ordered Rb$_{0.5}$Li$_{0.5}$Br (Immm), 4.5 GPa by DFT (PBEsol) → ε(0) 5
SnGeC2 (Cmmm) by SOGGA11 → ε(0) 13
Cs2MgI3Cl (Immm) by DFT (r2SCAN) → ε(0) 8
SbNO (Cc), +0.5% biaxial strain in the (001) plane by DFT (PBEsol) → ε(0) 8
hexagonal HgO by DFT (r2SCAN) → ε(0) 10; vs experimental value: HgO (red, Pnma): static permittivity = 12.6 (298 K, at 100 kHz)
Rb$_2$K$_3$AuO$_2$Te (Pmm2), with the lattice vectors of Rb$_2$K$_3$AgO$_2$Te by DFT (PBEsol) → ε(0) 8
K2NiF4-type Ca$_2$SiO$_4$ (I4/mmm), ε$_{biax}$ = +2% in the (100) plane by DFT (PBEsol) → ε(0) 18
CsCaCO3F (P-6m2) by DFT (r2SCAN) → ε(0) 9
CaSF (C2/m) by SOGGA → ε(0) 9
rhombohedral perovskite LaGaO$_3$, ε$_{biax}$ = +1.2% in the (0001) plane by DFT (r2SCAN) → ε(0) 32; vs experimental value: unstrained LaGaO3 (perovskite, Pnma): static permittivity = 25 (298 K)
BaGeAs$_2$O$_8$ (C2/m) by DFT (r2SCAN) → ε(0) 10
ilmenite CdSnO3 (R-3), +1.5% uniaxial strain along [11-20], other dimensions held by DFT (r2SCAN) → ε(0) 12
ordered Ca$_2$PCl$_{0.5}$I$_{0.5}$ (R-3m) by DFT (PBEsol) → ε(0) 13
Ruddlesden-Popper Ba$_2$ZrO$_4$ by DFT (r2SCAN) → ε(0) 35
SrPdH$_4$ (Immm) by r²SCAN+D3(BJ) → ε(0) 11
LiRhS$_2$ (P-3m1) by DFT (PBEsol) (remark: doubtful) → ε(0) 19
LaIrH$_6$ (R-3m), ε$_{biax}$ = +1.2% in the (11-20) plane by DFT (PBEsol) → ε(0) 29
CuBC4N4 (P-43m) by DFT (r2SCAN) → ε(0) 3
Na$_2$CdSTe (P3m1) by DFT (PBEsol) → ε(0) 12
AuPN$_2$ (I-42d) by DFT (PBEsol) (remark: doubtful) → ε(0) 17
RbO$_2$Cl (Cmcm) by DFT (r2SCAN) → ε(0) 6
K$_2$TlTaSe$_4$ (I-42m), ε$_{biax}$ = -1.2% in the (001) plane by DFT (r2SCAN) → ε(0) 13
ordered Mg$_{0.4}$Cd$_{0.6}$S (R3m) by DFT (PBEsol) → ε(0) 8
MgO (P4$_2$/mnm) by DFT (r2SCAN) → ε(0) 5; vs experimental value: MgO (Fm-3m): static permittivity = 9.65 (298 K, dielectric measurement)
MgIn2SiN4 (I-42m) by r²SCAN+D3(BJ)-ATM → ε(0) 10
ordered InPSTe$_{2.5}$Se$_{0.5}$ (P1) by DFT (r2SCAN) (remark: doubtful) → ε(0) 13
ordered Mg$_{0.4}$Zn$_{0.2}$Cd$_{0.4}$O (Imm2) by DFT (r2SCAN) (remark: doubtful) → ε(0) 8
Ba$_2$GaNbO$_6$ (Fm-3m), ε$_{biax}$ = -3% in the (111) plane by r²SCAN+D3(BJ)-ATM → ε(0) 24
RbK3Na4S4 (I4mm), +1.8% shear strain between [100] and [001] by DFT (PBEsol) → ε(0) 9
beta-Al$_2$TiO$_5$, ε$_{biax}$ = -0.75% in the (100) plane by DFT (r2SCAN) → ε(0) 13
wurtzite ZnSe, ε$_{biax}$ = -3% in the (10-10) plane by DFT (PBEsol) → ε(0) 10; vs experimental value: unstrained ZnSe (F-43m): static permittivity = 9.2 (300 K)
LaY2LuO6 (P3m1), -0.5% biaxial strain in the (0001) plane by DFT (PBEsol) → ε(0) 21